Simulation summary

* CuGaO₂ (No. 160): MACE-MPA-0 (machine-learned potential) volume 12.6 Å³ per atom; vs experiment: CuGaO2 (R-3m): volume = 11.32 Å³/atom (diffraction)
* RuCuAl₄ (No. 65), -1% biaxial strain in the (100) plane: DFT-LDA lattice constant a 4.442 Å, lattice constant b 8.235 Å, lattice constant c 4.419 Å, density 5.601 g/cm³, mean distance to the nearest neighbour 2.560 Å, shortest distance from Cu to its first shell of neighbours 2.559 Å
* Sc2SeTe2, sheet: GGA-PBE mean distance to the nearest neighbour 2.796 Å, height between the outermost atoms 6.697 Å, lattice constant a 4.065 Å, mean distance from the Sc site to its 6 nearest neighbours 2.894 Å
* IrRhCo2 (Cm), +2% uniaxial strain along [010], other dimensions held: WC density of states within about 0.2 eV of the Fermi level 1.462 states/eV per atom, mean Fermi velocity 3.004 10⁵ m/s, spin polarisation near the Fermi level -7.15 %, largest spin moment on one atom 1.292 μB
* matlockite (PbFCl): r²SCAN melting point 795.5 K; vs experiment: melting point = 874 K
* Li3NbS4 (P-43m), +2.25% biaxial strain in the (001) plane: optB88-vdW theoretical band gap 2.73 eV
* CdCl2, sheet, +1% uniaxial strain in its plane, at right angles to a shortest lattice vector: GGA-PBEsol mean distance to the nearest neighbour 2.621 Å, height between the outermost atoms 2.854 Å, shortest distance from Cl to its first shell of neighbours 2.621 Å, longest distance from Cl to its first shell of neighbours 2.636 Å, transverse strain in the plane -0.334 %
* Sn₂NF (No. 31), -3% uniaxial strain along [100]: GW (G0W0 from PBE) (remark: doubtful) theoretical smallest direct gap 0.382 eV
* Al₇P₂As₅ (No. 160), +1% biaxial strain in the (0001) plane, other dimensions held: GGA-PBE mean distance to the nearest neighbour 2.453 Å, shortest distance from P to its first shell of neighbours 2.395 Å, longest distance from P to its first shell of neighbours 2.450 Å
* In₂Ga₃Sb₅ (No. 119), +0.8% biaxial strain in the (001) plane: GGA-PBEsol lattice constant a 4.470 Å, lattice constant c 31.09 Å, density 5.600 g/cm³, mean distance to the nearest neighbour 2.710 Å, shortest distance from Sb to its first shell of neighbours 2.672 Å, longest distance from Sb to its first shell of neighbours 2.798 Å
* TaSnS₄ (No. 65): GGA-PBEsol volume 21.7 Å³ per atom
* alpha-SnO (No. 129): PBEsol+D3(BJ) density of states within about 0.2 eV of the Fermi level 0.041 states/eV per atom
* MoSSe (P-3m1): PBE+D3(BJ) theoretical smallest direct gap 1.587 eV
* Eu₃CoTa₂O₉ (No. 164): PBE+U largest spin moment on one atom 6.730 μB
* HFeO₂ (No. 2): GGA-PBE largest spin moment on one atom 3.460 μB; vs experiment: HFeO2 (α (goethite), Pnma): ordered moment = 4 μB (for Fe)
* Mo (P63/mmc): GGA-PBEsol density of states within about 0.2 eV of the Fermi level 1.281 states/eV per atom, mean Fermi velocity 5.223 10⁵ m/s, energy relative to the bcc structure 445.6 meV/atom
* HfTiSi4 (F222), at 2.5 GPa: vdW-DF2 theoretical band gap 0.00 eV
* tetragonal LaOCl (No. 129), +4.5% biaxial strain in the (100) plane: GGA-PBE volume 21.1 Å³ per atom; vs experiment: unstrained LaOCl (P4/nmm): volume = 19.47 Å³/atom (293 K, diffraction)
* C15 CaAl2 (Fd-3m): r²SCAN density of states within about 0.2 eV of the Fermi level 0.430 states/eV per atom, energy relative to the P6/mmm structure -81.07 meV/atom
* Ta₂O₅ (No. 59), -2.25% biaxial strain in the (100) plane, other dimensions held: GGA-PBE hole mass (harmonic mean over directions) 2.071 m_e, energy relative to the unstrained cell 23.95 meV/atom, mean in-plane stress, positive in tension -12.75 GPa
* FeB-type YNi, +2.25% shear strain between [010] and [001]: SevenNet-0 (machine-learned potential) energy relative to the unstrained cell 0.523 meV/atom, shear stress 0.369 GPa
* MgCdSn₂O₆ (No. 146), +3% uniaxial strain along [0001]: GGA-PBE electron effective mass 0.22 electron masses
* Nb₅Te₄ (No. 87): r2SCAN+rVV10 density of states within about 0.2 eV of the Fermi level 0.577 states/eV per atom
* SrAgMnAs2 (I-4m2): GGA-PBEsol volume 20.9 Å³ per atom